PBE+D3 run on AgHZnP2O7 (P-1) (remark: doubtful: it includes the strain energy of another functional's geometry) finished: E_f = -1.73 eV per atom
PBEsol run on Au3Cu5Sn8 (No. 6), +1% uniaxial strain along [001] finished: cell parameter a = 7.235 Å, length of lattice vector b = 4.204 Å, lattice parameter c = 10.49 Å, density ρ = 9.668 g/cc, mean NN distance = 2.622 Å, shortest Au nearest-neighbour distance = 2.596 Å
LDA run on In4Ga2P3As3 (No. 8) finished: average volume per atom = 24.3 A^3/atom
PET-OMat-S (machine-learned potential) run on NbP (No. 187), on the lattice of MoP finished: incompressibility = 278 GPa; vs experimental value: unstrained NbP (I41md): bulk modulus 207 GPa (synchrotron XRD in a diamond anvil cell)
PBEsol run on MgZn3S4 (No. 6) finished: average volume per atom = 20.0 A^3/atom
r2SCAN run on In (I4/mmm), at 2 GPa finished: N(E) within ~0.2 eV of EF = 0.413 states/eV per atom, ⟨vF⟩ = 15.98 10⁵ m/s
PBE run on Rb2CoAs2 (No. 63) finished: magnetization M = 0.21 μB per atom
r2SCANh run on Li3VO4 (No. 31), +1.5% biaxial strain in the (001) plane finished: theoretical E_gap = 5.26 eV; vs experimental value: unstrained Li3VO4 (Pmn21): optical gap 3.87 eV (single crystal, UV-visible transmission edge)